[SevenNet-0 (machine-learned potential)] KRhF6 [R-3]: lowest optical phonon at the zone centre (negative if imaginary) = 36.12 cm⁻¹
[LAK] Nb2CSb MAX phase: volume = 16.4 Å³ per atom
[MACE-MPA-0 (machine-learned potential)] CuPtNiAl3 [P4mm] (remark: without LO-TO splitting): top optical phonon = 329 cm⁻¹
[r2SCAN] CdZn3Se3Te [Pmm2]: lowest optical phonon at the zone centre (negative if imaginary) = 45.42 cm⁻¹
[PET-OMAD-S (machine-learned potential)] Ir3PtSi4 [P4/mmm]: shear modulus (Hill average) = 38.16 GPa, Young's modulus (Hill average) = 108.7 GPa, elastic constant C11 = 340.0 GPa, elastic constant C12 = 176.3 GPa, elastic constant C13 = 203.1 GPa, elastic constant C33 = 326.5 GPa
[PBEsol] TiPt2 [Cmcm]: lowest optical phonon at the zone centre (negative if imaginary) = 38.72 cm⁻¹, electron-phonon coupling constant λ = 1.035, electrons' mean free path at 300 K = 2.296 nm
[r2SCAN] Ca2MgIn3Zn6 [I4mm] (remark: doubtful: the cell and its end members may not have kept one structure): energy of mixing from CaMg2Zn3 and CaIn2Zn3 in the P4/mmm structure = 2.789 meV/atom
[r2SCAN] In2SbBi [I-42d] (remark: without LO-TO splitting): top optical phonon = 170 cm⁻¹
[PET-OMAD-S (machine-learned potential)] Ag4ICl3 [Pm-3m]: volume = 22.1 Å³ per atom
[HSE06] K2LiScI2Br4 [I4/m]: calculated band gap = 4.12 eV
[MACE-MPA-0 (machine-learned potential)] Ta2W2Mo [I4mm]: shear modulus (Hill average) = 109.6 GPa, Young's modulus (Hill average) = 294.1 GPa, elastic constant C11 = 504.3 GPa, elastic constant C12 = 203.7 GPa, elastic constant C13 = 213.2 GPa, elastic constant C33 = 516.8 GPa
[HSE06] wurtzite CdSe [P63mc], -0.5% biaxial strain in the (10-10) plane: calculated band gap = 1.58 eV [measured: unstrained CdSe (wurtzite, P63mc): band gap 1.73 eV (at Γ)]
[PBEsol] Hg3Zn2Te5 [I-4m2], uniaxially strained by +2.4% along [001], zero transverse strain (remark: without LO-TO splitting): top optical phonon = 175 cm⁻¹
[LDA] Na2AgSn [F-43m]: elastic constant C44 = 29.12 GPa, Poisson's ratio (Hill average) = 0.307, longitudinal speed of sound in a polycrystal = 3.537 km/s, transverse speed of sound in a polycrystal = 1.867 km/s, elastic Debye temperature = 227.2 K
[HSE06] calcium magnesium oxide [P4/nmm]: calculated band gap = 4.37 eV
[PBEsol+SOC] CsPbCO3F [P-6m2], +1% (0001) biaxial strain (remark: without LO-TO splitting): top optical phonon = 1401 cm⁻¹ [measured: unstrained CsPbCO3F (P-6m2): highest zone-centre phonon 1407 cm⁻¹ (vibrational spectroscopy)]